We ran EAM (force field) on intermetallic TaWCo6 (I4mm, #107) and found that its mean atomic volume is 12 Å3/atom.
We ran OFR2 on intermetallic PtCo4In (P-6m2, #187) and found that its net spin moment is 1.1 μB per atom.
We ran PBEsol on intermetallic Ba2Ga7Sn (P-4m2, #115) and found that its N(E) within ~0.2 eV of E_F is 0.281 states/eV per atom.
When Mg2Pt4B (magnesium platinum boride) (Cmmm, #65) (at p = 3 GPa) is calculated with r2SCAN, the mean atomic volume is 15 Å3/atom.
When HfWV2Si4 (hafnium tungsten vanadium silicide) (Pmm2, #25) is calculated with MS-B86bl, the mean atomic volume is 15 Å3/atom.
When RuPd3 (Pm-3m) (on the lattice of FePd3) is calculated with r2SCAN+SOC, the computed bandgap energy is 0.0 eV.
We ran OFR2 on intermetallic SrPdPb3 (I4mm, #107) (remark: doubtful) and found that its N(E) within ~0.2 eV of E_F is 0.361 states/eV per atom.
When ZnY2Cu2 (P4/mbm) is calculated with r2SCAN-L (remark: doubtful), the N(E) within ~0.2 eV of E_F is 0.831 states/eV per atom.
We ran PBEsol on intermetallic FeCu3 (I4/mmm, #139) (at the lattice parameters of FeIr3) and found that its polycrystalline P-wave velocity is 3.855 km/s, its shear sound speed (polycrystalline) is 2.088 km/s and its Debye temperature Θ_D from the average sound velocity is 292.1 K.
When C22H24S2 (P-1) at ambient pressure is measured, the volume is 9.79 Å³/atom (300 K, diffraction). When C22H24S2 (P-1, #2) (at p = 0.5 GPa) is calculated with HSE06+D3, the mean atomic volume is 9 Å3/atom.
As measured, La2IrIn8 (P4/mmm) has a volume of 24.79 Å³/atom (293 K, diffraction). We ran PBEsol on intermetallic La2IrIn8 (P4/mmm, #123) and found that its mean atomic volume is 24 Å3/atom.
We ran HSE06 on ordered Sr0.5Ca0.5Se2 (P4/mmm, #123) and found that its computed bandgap energy is 0.0 eV.
When C4H10N2O4 (Pccn) is measured, a = 7.782, b = 8.642, c = 10.23 Å (293 K, diffraction, on the paper's own axes). We ran r2SCAN+D3(BJ) on C4H10N2O4 (Pccn) (+2% biaxial strain in the (010) plane) and found that its cell length a is 7.777 angstrom, its b-axis lattice constant is 8.409 angstrom, its c lattice constant is 10.43 angstrom, its density is 1.462 g/cm3, its mean nearest-neighbour (NN) spacing is 1.120 angstrom and its shortest O–X distance (X in the first shell) is 1.247 angstrom.
We ran r2SCAN on Ba3ZnP2O (P4/mmm, #123) (at p = 1.5 GPa) and found that its harmonic average of the effective mass of holes over crystal directions is 0.364 mₑ.
We ran r2SCAN on Mg3Sn2S2Te3 (R3m, #160) and found that its mean atomic volume is 25 Å3/atom.
We ran PBEsol on CaIrFeGe2 (calcium iridium iron germanide) (I-4m2, #119) and found that its cell length a is 4.062 angstrom, its c lattice constant is 10.26 angstrom, its density is 8.502 g/cm3 and its mean nearest-neighbour (NN) spacing is 2.545 angstrom.
We ran r2SCAN+D3(BJ) on SiH4 (I-43m, #217) (-2.4% biaxial strain parallel to (111)) (remark: doubtful: two programs disagree under rVV10) and found that its mean atomic volume is 13 Å3/atom.
When intermetallic BaMgZn2 (R3m, #160) is calculated with PBEsol, the N(E) within ~0.2 eV of E_F is 0.747 states/eV per atom, the avg. Fermi velocity v_F is 3.893 10⁵ m/s, the Voigt–Reuss–Hill shear modulus is 16.09 GPa, the Young's modulus (Voigt–Reuss–Hill average) is 41.35 GPa, the elastic stiffness coefficient c11 is 73.15 GPa and the elastic stiffness coefficient c12 is 19.76 GPa.
We ran MACE-MPA-0 (machine-learned potential) on Co2Pd3Ni (C2/m) and found that its Voigt–Reuss–Hill shear modulus is 81.84 GPa, its Young's modulus (Voigt–Reuss–Hill average) is 212.6 GPa, its ν_H is 0.299, its polycrystalline P-wave velocity is 5.278 km/s, its shear sound speed (polycrystalline) is 2.826 km/s and its Debye temperature Θ_D from the average sound velocity is 395.7 K.
When intermetallic Cu3Ni2AgIn2 (R3m, #160) is calculated with r2SCAN, the density is 9.465 g/cm3, the mean nearest-neighbour (NN) spacing is 2.568 angstrom, the cell length a is 4.301 angstrom, the c lattice constant is 21.21 angstrom and the mean distance between the copper site and the 8 closest atoms is 2.623 angstrom.
When Cu2HgSiS3Se (Cm) is calculated with PBEsol, the mean atomic volume is 20 Å3/atom.
We ran SevenNet-0 (machine-learned potential) on Hf4MgN2O (P-6m2) and found that its lowest optical phonon frequency at Γ (imaginary shown as negative) is -191.2 cm⁻¹.
When HfRuGe (hafnium ruthenium germanide) (Pnma, #62) (+1% biaxial strain parallel to (100)) is calculated with AM05, the mean atomic volume is 16 Å3/atom.
Experimentally, unstrained SnSe2 (P-3m1) has a band gap of 1.02 eV. When CdI2-type SnSe2 (+0.75% biaxial strain parallel to (10-10)) is calculated with N12-SX, the computed bandgap energy is 1.4 eV.
When NaMg2AlSe4 (sodium magnesium aluminum selenide) (I-42m, #121) is calculated with r2SCAN, the E_form is -1.3 eV atom⁻¹.
We ran HSE06 on HgAl2Te4 (P-42m) and found that its computed lowest direct band-gap energy E_dir is 1.593 eV, its Voigt–Reuss–Hill shear modulus is 17.76 GPa, its Young's modulus (Voigt–Reuss–Hill average) is 45.15 GPa, its elastic stiffness coefficient c11 is 51.13 GPa, its elastic stiffness coefficient c12 is 33.50 GPa and its elastic stiffness coefficient c13 is 21.58 GPa.
We ran r2SCAN+D3(BJ) on C7H5As (Pc, #7) (remark: doubtful) and found that its harmonic average of the effective mass of holes over crystal directions is 1.695 mₑ.
When Ca2SrCuO4 (calcium strontium copper oxide) (Cmmm, #65) is calculated with LDA, the E_form is -2.3 eV atom⁻¹.
When Ni8As2P (C2/m, #12) is calculated with PET-OMat-S (machine-learned potential), the mean atomic volume is 12 Å3/atom.
We ran PET-OMat-S+D3(BJ) (machine-learned potential) on FeWCl7 (iron tungsten chloride) (P1, #1) and found that its bulk modulus B is 14 GPa.
When B6NP5 (Pmm2, #25) (+3% biaxial strain parallel to (001)) is calculated with LDA, the electron band mass is 0.44 mₑ.
We ran PET-OMAD-S (machine-learned potential) on Na2ZnSnSSe3 (Cm) and found that its lowest optical phonon frequency at Γ (imaginary shown as negative) is 65.91 cm⁻¹.